Simulation summary

GeMg₂O₆Sn (space group R3) | r2SCAN | volume: 10.3 Å3/atom
TaTiRu₂Co₂ intermetallic (space group Imm2), under biaxial strain of -3% in the (010) plane | rev-vdW-DF2 | volume: 13.4 Å3/atom
magnesium telluride (MgTe) (space group Fm3̄m) | PBEsol | volume: 25.7 Å3/atom; vs observed: MgTe (P63mc): volume 33.00 Å³/atom (diffraction)
AlGaNP (space group P3m1) | PBE | volume: 15.9 Å3/atom
C₃Si₂Ta₃Zr₂ (space group R3m) | PET-OMAD-S (machine-learned potential) | volume: 13.9 Å3/atom
cadmium diarsenide (CdAs₂) (space group I4₁22), under biaxial strain of +2% in the (001) plane | PW91 | volume: 27.4 Å3/atom
CGe₃PbSi₃ (space group Pmm2) | PBE | volume: 20.3 Å3/atom
SSeTeZn₃ (space group Cm) | MACE-MPA-0 (machine-learned potential) | volume: 24.3 Å3/atom
MnFeCo₂Ni₄ intermetallic (space group Pmm2) | PET-OMat-S (machine-learned potential) | volume: 11.1 Å3/atom
iridium gold germanide IrAuGe₂ (space group Pmn2₁) | PET-OMAD-S (machine-learned potential) | volume: 16.5 Å3/atom
B2 NbRu | SCAN | volume: 15.7 Å3/atom; vs observed: volume 16.14 Å³/atom (diffraction)
ordered WS₁.₂₅Se₀.₇₅ (space group Pm), Pm site ordering, fraction of unlike pairs = 25% | PET-OMAD-S+D3(BJ) (machine-learned potential) | volume: 17.4 Å3/atom
In2GaTe2Se (space group Immm), at 3 GPa | PET-OMat-S (machine-learned potential) | volume: 26.2 Å3/atom
lanthanum scandium nitride La₃Sc₂N₅ (space group C2/m), P = 6 GPa | PBEsol | volume: 14.7 Å3/atom
FePSe₃ (space group C2/m) | rev-vdW-DF2 | volume: 19.9 Å3/atom; vs observed: FePSe3 (R3): volume 22.43 Å³/atom (diffraction)
In4N3As (space group Amm2), +1% biaxial strain in the (010) plane | LDA | volume: 18.2 Å3/atom
AsCrSY (space group P4/nmm) | PET-OMat-S (machine-learned potential) (remark: doubtful: it relaxed to a cell whose proportions differ from the given one's by over 8%) | volume: 21.0 Å3/atom
cadmium zinc tin oxide CdZnSn₂O₆ (space group R3), under biaxial strain of +1% in the (0001) plane | PBEsol | volume: 12.3 Å3/atom
Mn₂NiZn intermetallic (space group P4/mmm) | PBE | volume: 13.2 Å3/atom
ordered Ga₀.₂₅Al₀.₇₅As (space group R3m) | PBEsol | volume: 23.3 Å3/atom
Pb4C3Ge (space group P-4m2) | PBEsol | volume: 21.5 Å3/atom
gadolinium rhodium boride GdRh₄B₄ (space group P4₂/nmc) | PBE+U | volume: 11.9 Å3/atom
hafnium monosilicide (HfSi) (space group Fm3̄m) | LDA | volume: 18.1 Å3/atom; vs observed: HfSi (Pnma): volume 16.97 Å³/atom (diffraction)
ordered Ge₀.₅Sn₀.₅O₂ (space group Pmn2₁) | rigid-ion Morse (force field) | volume: 10.6 Å3/atom
VNbO4 (space group Cmmm), -3% uniaxial strain along [100] | PBEsol | volume: 10.6 Å3/atom
LiCu3In2 (space group P-3m1) | PBE | volume: 18.8 Å3/atom
HfTiO4 (space group Pc), +0.75% uniaxial strain along [001] | r2SCAN | volume: 10.7 Å3/atom
Ga₄N₃P (space group P6̄m2) | PBE+D3(BJ) | volume: 15.0 Å3/atom
SnBi4Te7 (space group P-3m1), -1.5% biaxial strain in the (0001) plane | LDA | volume: 32.2 Å3/atom
GaInPSb (space group Pmm2), under biaxial strain of +1% in the (001) plane | CHGNet 0.3.0 (machine-learned potential) (remark: doubtful: it relaxed to a cell whose proportions differ from the given one's by over 8%) | volume: 27.5 Å3/atom
FeRhNi₂ intermetallic (space group Pmm2) | PBE | volume: 12.1 Å3/atom
SrCaTiSnO6 (space group Pmmm), at 5 GPa | rigid-ion Morse (force field) | volume: 12.1 Å3/atom